Computed values

| Crystal | Space group | System | Method | Remark | Result | experiment |
|---|---|---|---|---|---|---|
| RbCoTiF7 | Cmcm | - | PBE+U | - | unit-cell edge length a 6.359 Å; unit-cell edge length b 10.78 Å; c 8.112 Å | - |
| LiAlO2 | P41212 | -1.6% biaxial strain in the (001) plane | PET-MAD-S 1.6+D3(BJ) (machine-learned potential) | - | E(ε) − E(0) 2.521 meV/atom; avg. in-plane stress (+ = tension) -2.440 GPa | - |
| 1T-HfSe2 | P-3m1, no. 164 | uniaxially strained by -0.5% along [11-20] | PBEsol0 | - | calculated minimum direct band gap 2.780 eV | unstrained HfSe2 (1T, P-3m1): smallest direct gap 2.02 eV (reflectivity) |
| BeCl2 | P-3m1 | - | CHGNet 0.3.0+D3(BJ) (machine-learned potential) | - | volume per atom 17.3 Å^3/atom | BeCl2 (Ibam): volume 22.58 Å³/atom (diffraction) |
| β-K2SO4-type Ba2SiO4 | - | P = 8 GPa | PET-MAD-S 1.6 (machine-learned potential) | - | volume per atom 14.7 Å^3/atom | Ba2SiO4 (Pnma) at ambient pressure: volume 15.84 Å³/atom (diffraction) |
| PbHfH6 | R-3m | - | PET-OMat-S (machine-learned potential) | without LO-TO splitting | highest-frequency Γ mode without LO–TO splitting 1091 cm^-1 | - |
| Co3Ir | Pm-3m, no. 221 | constrained to the TaCo3 lattice | PBEsol | doubtful | total magnetic moment per atom 1.33 Bohr magnetons per atom | - |
| NbSeTe | - | 2D form | r2SCAN | doubtful | work function 5.45 eV | - |
| TiMo3N4 | P-3m1 | -1% biaxial strain in the (0001) plane | LDA | - | unit-cell edge length a 2.783 Å; c 11.15 Å; crystal density 8.696 g/cm3; mean NN distance 2.115 Å; distance from titanium to the closest atom in its first coordination shell 2.135 Å; d_max from Ti to its first coordination shell 2.135 Å | - |
| ZrHfS4 | P2/m, no. 10 | +4.5% shear, axes [010] and [100] | PBE+D3(BJ) | doubtful | mean clamped-ion dielectric constant 9.650; static refractive index n(0) averaged over directions 3.106 | - |
| TiHfN2 | P4/mmm, no. 123 | +1.5% (001) biaxial strain | PBEsol | - | lowest zone-center optical phonon frequency (negative if imaginary) 200.2 cm^-1 | - |
| FeMnBa2O6 | P4/mmm, no. 123 | +3% (001) biaxial strain | PBEsol | - | unit-cell edge length a 4.003 Å; c 7.606 Å; crystal density 6.558 g/cm3; mean NN distance 2.108 Å; distance from barium to the closest atom in its first coordination shell 2.760 Å; d_max from Ba to its first coordination shell 2.831 Å | - |
| MoSTe | P3m1, no. 156 | - | rev-vdW-DF2 | - | unit-cell edge length a 3.357 Å; c 26.43 Å; crystal density 6.583 g/cm3; mean NN distance 2.556 Å; distance from sulfur to the closest atom in its first coordination shell 2.429 Å; d_max from S to its first coordination shell 2.454 Å | - |
| Pd4Se3S5 | R3, no. 146 | +0.8% (0001) biaxial strain | r2SCAN | - | lattice strain perpendicular to the (0001) planes -0.823 % | - |
| Co5Y | P6/mmm, no. 191 | - | rev-vdW-DF2 | - | total magnetic moment per atom 1.12 Bohr magnetons per atom | saturation moment per atom 1.283 μB (powder, 4.24 K, magnetization in fields up to 70 kOe) |
| HgCdPdEu | F-43m, no. 216 | - | PBEsol | - | formation energy from the elements -0.46 eV atom⁻¹ | - |
| RuMo2N3 | P-6m2, no. 187 | - | PBEsol | without LO-TO splitting | highest-frequency Γ mode without LO–TO splitting 648 cm^-1 | - |
| SnInCu | Cm, no. 8 | - | PBEsol | - | volume per atom 21.2 Å^3/atom | - |
| GeSi2 | C2/m, no. 12 | uniaxially strained by +3.6% along [100] | PBE0 | - | calculated minimum direct band gap 2.117 eV | - |
| Ge2SbGaTe5 | P3m1, no. 156 | -1.5% (0001) biaxial strain | rev-vdW-DF2 | - | unit-cell edge length a 4.132 Å; c 17.04 Å; crystal density 6.425 g/cm3; mean NN distance 2.912 Å; distance from gallium to the closest atom in its first coordination shell 2.763 Å; d_max from Ga to its first coordination shell 3.084 Å | - |
| zinc-blende AlP | F-43m, no. 216 | - | GW (G0W0 from PBE) | - | calculated bandgap 2.34 eV | band gap 2.52 eV (zincblende, 300 K, indirect) |
| GeSc4Te7 | P-3m1, no. 164 | - | LDA | doubtful: it includes the strain energy of another functional's geometry | formation energy from the elements -0.98 eV atom⁻¹ | - |
| Ga4Al3P3As4 | R3m | - | PBE | - | unit-cell edge length a 3.989 Å; c 68.37 Å; crystal density 3.978 g/cm3; mean NN distance 2.420 Å | - |
| NiSiN2 | P3m1, no. 156 | +1.5% shear, axes [11-20] and [0001] | PBEsol | - | DOS at E_F 0.602 states/eV per atom; mean Fermi velocity ⟨v_F⟩ 2.552 10⁵ m/s; E(ε) − E(0) 0.432 meV/atom; τ_shear 0.904 GPa | - |
| PtK2H6 | Fm-3m, no. 225 | - | MACE-MPA-0 (machine-learned potential) | - | polycrystalline longitudinal sound velocity 3.191 km s⁻¹; v_t (polycrystal) 1.643 km s⁻¹; θ_D from the mean sound velocity 222.2 K | - |
| AlV6SiC4 | P-6m2, no. 187 | - | r2SCAN | - | density of states within about 0.4 eV of the Fermi energy 0.553 states/eV per atom | - |
| NbZr5C3N3 | P3m1, no. 156 | - | MACE-MPA-0 (machine-learned potential) | - | volume per atom 12.4 Å^3/atom | - |
| rutile TiO2 | - | P = 7.5 GPa | GFN1-xTB (tight binding) | - | volume per atom 8.8 Å^3/atom | TiO2 (P42/mnm) at ambient pressure: volume 10.41 Å³/atom (diffraction) |
| 6H-SiC | P63mc, no. 186 | P63mc (form 2) before relaxation | PW91 | doubtful: it includes the strain energy of another functional's geometry | ΔE relative to P63mc (form 1) -0.15 meV/atom | - |
| HfZr3O8 | R-3m, no. 166 | P = 20 GPa | PBEsol | - | relative volume variation -6.490 % | - |
| Y2GaInN4 | P-42m, no. 111 | +0.75% (100) biaxial strain | PBE | - | E(ε) − E(0) 0.562 meV/atom; avg. in-plane stress (+ = tension) 0.759 GPa | - |
| Mo3TiC4 | C2/m, no. 12 | +1% (001) biaxial strain | PBEsol | - | unit-cell edge length a 10.28 Å; unit-cell edge length b 3.064 Å; c 5.252 Å; crystal density 7.827 g/cm3; mean NN distance 2.139 Å; distance from molybdenum to the closest atom in its first coordination shell 2.122 Å | - |